Calculated properties

[r²SCAN] ZnP2O6 [Cc]: volume = 13.2 Å³/atom [experiment: volume 13.17 Å³/atom (293 K, diffraction)]
[G0W0 with spin-orbit coupling] orthorhombic ZnCdSeS [P222_1, orthorhombic]: calculated band gap = 2.30 eV [experiment: Cd0.5Zn0.5S0.5Se0.5 (wurtzite, P63mc): band gap 2.43 eV (film, 300 K, optical transmission)]
[r²SCAN] monoclinic Ir2Sc5O12 [C2/m, monoclinic] (remark: the magnetic order is undecided): largest atomic moment = 0.69 μB, magnetisation = 0.16 T, size of the spin polarisation at Fermi level = 100 %, lead of parallel spins over the best other order = 0.0 meV per magnetic atom
[r²SCAN] rhombohedral MnCaO2 [R-3m, rhombohedral]: volume = 12.2 Å³/atom
[HSE] Ga7AlP8 [F-43m]: calculated band gap = 2.26 eV
[r²SCAN] TiPt5Si [I4/mmm], (114) surface: work function = 5.06 eV
[r²SCAN] orthorhombic Ru4SrCsAs4 [Cmmm, orthorhombic]: density = 7.01 g/cm³, energy above competing phases = 65 meV/atom, cohesive energy = 4.49 eV/atom, states at Fermi level = 0.42 per eV per atom
[a learned potential (on structures that it relaxed and DFT didn't)] cubic Ni2K2O3 [I2_13, cubic], ion: O, by: vacancy, directions: 3: migration barrier for O by vacancies in all three directions, by a learned potential = 0.49 eV
[a learned potential, on a structure that the potential relaxed and DFT didn't] monoclinic Ti2BC [C2/m, monoclinic]: volume by a learned potential, on a structure that it relaxed and DFT didn't = 10.64 Å³ per atom, formation energy by a learned potential, on a structure that it relaxed and DFT didn't = -0.875 eV per atom, energy above rivals by a learned potential, on a structure that it relaxed and DFT didn't = 33 meV per atom
[HSE] trigonal Ba3KSi5B7O24 [P3, trigonal]: calculated band gap = 5.79 eV
[r²SCAN] orthorhombic In2Ni3Si3O12 [Pnma, orthorhombic]: bulk modulus = 127 GPa
[GGA-PBEsol] pyrochlore Hf2Y2O7: volume = 12.8 Å³/atom
[r²SCAN+rVV10] TlReO4 [Pbcn]: calculated band gap = 3.21 eV
[r²SCAN] monoclinic Pt3Ni5 [P2/m, monoclinic]: volume = 12.6 Å³/atom
[r²SCAN] orthorhombic NbRu2O6 [Cmmm, orthorhombic]: density = 6.56 g/cm³, energy above competing phases = 52 meV/atom, cohesive energy = 5.78 eV/atom, states at Fermi level = 0.32 per eV per atom
[r²SCAN] tetragonal TiCl3F [I4_1/a, tetragonal]: calculated band gap = 2.43 eV
[r²SCAN+rVV10] orthorhombic BeZnHgTe3 [C222_1, orthorhombic]: energy above competing phases = 13 meV/atom
[r²SCAN] Ba2BiInO6 [Fm-3m], (210) surface: surface energy = 1.19 J/m2
[r²SCAN] rhombohedral TaSnBaLiO6 [R3, rhombohedral]: calculated least direct gap = 4.32 eV
[r²SCAN] Ba3Lu4O9 [R3]: bulk modulus = 120 GPa
[r²SCAN+rVV10] hexagonal Ta3NaN4 [P6_3/mmc, hexagonal] (remark: the magnetic order is undecided): magnetic moment = 0.00 μB/atom
[r²SCAN+rVV10] NaCrP [P4/nmm]: largest atomic moment = 2.71 μB, magnetisation = 0.00 T, size of the spin polarisation at Fermi level = 0.00 %, lead of parallel spins over the best other order = -85 meV per magnetic atom
[r²SCAN] hexagonal AlZr4C2 [P6_3/mmc, hexagonal]: magnetic moment = 0.00 μB/atom
[r²SCAN] orthorhombic ZrSi7 [Cmcm, orthorhombic]: magnetic moment = 0.00 μB/atom
[r²SCAN] monoclinic Zr6Hf5N15 [C2/m, monoclinic]: density = 7.81 g/cm³, energy above competing phases = 79 meV/atom, cohesive energy = 7.04 eV/atom, states at Fermi level = 0.28 per eV per atom
[r²SCAN] orthorhombic W3Ti2N5 [Amm2, orthorhombic]: formation energy = -0.98 eV/atom
[r²SCAN] hexagonal Zn18ScLa17Si18 [P-62m, hexagonal]: formation energy = -0.70 eV/atom
[the study of adsorption in HSE06 (starting from r²SCAN's structures)] cubic AlW3(2 1 1) surface [Pm-3n, cubic]: adsorption energy of H by HSE06 = -1.07 eV
[HSE] tetragonal GaZn2PN4 [I-4, tetragonal]: formation energy = -0.51 eV/atom
[r²SCAN] monoclinic Ta3BiY12O28(0 1 1) surface [P2, monoclinic] (remark: may be polar): surface energy = 1.25 J/m2
[r²SCAN] orthorhombic Sn4Ga5Ti15 [Ima2, orthorhombic]: bulk modulus = 117 GPa
[the study of adsorption in HSE06+D4 (starting from r²SCAN's structures)] monoclinic FeMgSi2N4(0 1 0) surface [Pc, monoclinic], slab: large: adsorption energy of CO by HSE06+D4 = -0.84 eV